[AM05] HfN (space group P6₃/mmc): volume = 11.4 Å3/atom [experiment: HfN (Fm-3m): volume 11.53 Å³/atom (diffraction)]
[PBEsol] BiHg₂I (space group P3m1): volume = 33.7 Å3/atom
[PBEsol] TlBaSiH (space group P3m1): volume = 23.2 Å3/atom
[PBE] GeBi₂S₂Te₂ (space group I4̄m2), under 2 GPa pressure: volume = 27.5 Å3/atom
[MACE-MPA-0+D3(BJ) (machine-learned potential)] Hf2ZrSiO8 (space group I-4m2): volume = 12.1 Å3/atom
[PET-OMat-S (machine-learned potential)] CuSr₂O₄ (space group I4/mmm), +3% axial strain in the [001] direction: volume = 13.6 Å3/atom
[PBE+D3] HgZn3S4 (space group Pm), at 3 GPa: volume = 20.5 Å3/atom
[CHGNet 0.3.0 (machine-learned potential)] CeB₃C₃ (space group R3m), -3% (0001) biaxial strain: volume = 9.4 Å3/atom
[r2SCAN] rhombohedral Sb (space group R-3m), +2% uniaxial strain along [11-20]: volume = 31.6 Å3/atom [experiment: unstrained Sb (R-3m): volume 30.21 Å³/atom (299 K, diffraction)]
[SevenNet-l3i5 (machine-learned potential)] BiRuFe2O6 (space group R3): volume = 12.3 Å3/atom
[GFN1-xTB (tight binding)] ordered W₀.₇₅Mo₀.₂₅S₂ (space group P6̄m2): volume = 17.1 Å3/atom
[PW91] NbBiLi₂O₆ (space group R3̄), +1% (0001) biaxial strain: volume = 11.7 Å3/atom
[r2SCAN+D3(BJ)] ReSSe (space group P6₃mc), under 1 GPa pressure: volume = 18.3 Å3/atom
[SevenNet-0+D3(BJ) (machine-learned potential)] Al₂ScLaO₆ (space group I4̄2m): volume = 10.2 Å3/atom
[PBE] ordered Ga₀.₇₅Al₀.₂₅N (space group Cm), -3% (010) biaxial strain: volume = 11.0 Å3/atom
[LDA] ordered Hf₀.₂₅Ti₀.₇₅O₂ (space group P2/m), -1% (100) biaxial strain: volume = 10.5 Å3/atom
[rev-vdW-DF2] CuMg₂GeO₄ (space group Cm), -0.75% axial strain in the [001] direction: volume = 10.4 Å3/atom
[SevenNet-l3i5 (machine-learned potential)] LiBaAs (space group P-6m2), -1.2% biaxial strain in the (0001) plane: volume = 27.2 Å3/atom
[SevenNet-l3i5 (machine-learned potential)] alpha-cristobalite SiO2 (space group P41212), -2% uniaxial strain along [001]: volume = 15.0 Å3/atom [experiment: unstrained SiO2 (P41212): volume 14.11 Å³/atom (10 K, diffraction)]
[PBE] NaBiO2 (space group P63/mmc): volume = 19.5 Å3/atom [experiment: NaBiO2 (C2/c): volume 15.60 Å³/atom (diffraction)]
[MACE-MPA-0 (machine-learned potential)] Mn₂CrSe₃ (space group C2/m): volume = 19.5 Å3/atom
[PET-OMAD-S (machine-learned potential)] Zn₂CdMgTe₄ (space group Cm), -1.5% (001) biaxial strain: volume = 30.3 Å3/atom
[MACE-MPA-0 (machine-learned potential)] SrMnSi2 (space group I4/mmm), at 4 GPa: volume = 19.6 Å3/atom
[LDA] Bi₄Re₂CaSr (space group P4mm): volume = 25.2 Å3/atom